DFT results

In6NP3Sb2 (space group P3m1)
functional: PET-OMat-S (machine-learned potential)
atomic volume: 27.7 Å³/atom

rhombohedral Pb2NbTiO6 (space group #160)
functional: GGA-PBEsol
atomic volume: 12.6 Å³/atom

tetragonal BaPbHf2O6 (space group #123)
functional: MACE-MPA-0 (machine-learned potential)
atomic volume: 14.6 Å³/atom

beta-SnTe, +1.5% biaxial strain in the (001) plane
functional: r²SCAN
atomic volume: 33.3 Å³/atom
experiment: unstrained SnTe (Fm-3m): volume = 31.55 Å³/atom (diffraction)

Au
functional: GGA-PBEsol
atomic volume: 17.0 Å³/atom
experiment: volume = 16.88 Å³/atom (293 K, diffraction)

tetragonal Ti2AgIn (space group #99)
functional: GGA-PBEsol
atomic volume: 17.6 Å³/atom

cubic Ti3CoSi8 (space group #221)
functional: SevenNet-l3i5 (machine-learned potential)
atomic volume: 16.4 Å³/atom

tetragonal Fe2CoNi (space group #123)
functional: EAM (force field)
atomic volume: 11.4 Å³/atom

GeGa2S4 (space group I-4m2)
functional: MACE-MPA-0 (machine-learned potential)
atomic volume: 20.0 Å³/atom

rock-salt TaC (space group #225)
functional: PET-MAD-S 1.6 (machine-learned potential)
atomic volume: 11.1 Å³/atom
experiment: volume = 11.04 Å³/atom (diffraction)

cubic TiW (space group #221)
functional: RPBE
atomic volume: 16.4 Å³/atom

NaSb (space group P21/c), -0.8% biaxial strain in the (100) plane
functional: GGA-PBEsol
atomic volume: 28.8 Å³/atom
experiment: unstrained NaSb (P21/c): volume = 29.80 Å³/atom (diffraction)

Ru2Pt (space group C2/m)
functional: r²SCAN
atomic volume: 14.2 Å³/atom

cubic BaPbO3
functional: GGA-PBEsol
atomic volume: 15.8 Å³/atom
experiment: BaPbO3 (C2/m): volume = 15.47 Å³/atom (diffraction)

LaGa2 (space group P6/mmm)
functional: GGA-PBE
atomic volume: 24.2 Å³/atom
experiment: volume = 23.72 Å³/atom (293 K, diffraction)

orthorhombic TaTiSi4 (space group #38)
functional: DFT-LDA
atomic volume: 14.0 Å³/atom